At the PET-OMat-S (machine-learned potential) level, SnSiGe2 [P-4m2] (biaxial ε∥ = -2.25%, (001) plane) shows a mean atomic volume of 25 Å^3/atom.
At the GGA-PBEsol level, Na4H4TeS3 [Cm] shows a mean atomic volume of 18 Å^3/atom.
According to HSE, C3Si7 [Imm2] has a mean atomic volume of 14 Å^3/atom.
According to HSE, ScRuNiIn [F-43m] has a mean atomic volume of 16 Å^3/atom.
At the PET-OMAD-S (machine-learned potential) level, Al4NP2Bi [Pmm2] shows a mean atomic volume of 19 Å^3/atom.
At the PET-MAD-S 1.6 (machine-learned potential) level, InGa3P3Sb [P3m1] shows a mean atomic volume of 24 Å^3/atom.
According to GGA-PBEsol, AgSn [Cmcm] has a mean atomic volume of 21 Å^3/atom.
At the HSE12+SOC level, Ca2Y6Ga3Si [I4mm] shows a mean atomic volume of 28 Å^3/atom.
According to PBEsol+D3, MgGaAlSe3Te [P1] has a mean atomic volume of 26 Å^3/atom.
According to DFT-LDA, LaNiBN [P4/nmm] has a mean atomic volume of 12 Å^3/atom. In the lab, it shows a volume of 13.29 Å³/atom (diffraction).
At the WC level, Y3AlAs4 [R3m] shows a mean atomic volume of 30 Å^3/atom.
At the r²SCAN level, Pd3Au3Cu3InSn2 [P-1] shows a mean atomic volume of 16 Å^3/atom.
At the GFN1-xTB (tight binding) level, BAl3P3As [P3m1] shows a mean atomic volume of 19 Å^3/atom.
According to GGA-PBEsol, WNi3 [Pm-3n] has a mean atomic volume of 12 Å^3/atom.
According to BEEF-vdW, LuIn2Ga2N5 [Imm2] has a mean atomic volume of 15 Å^3/atom.
According to r²SCAN, Cd2Al [P-62m] has a mean atomic volume of 21 Å^3/atom.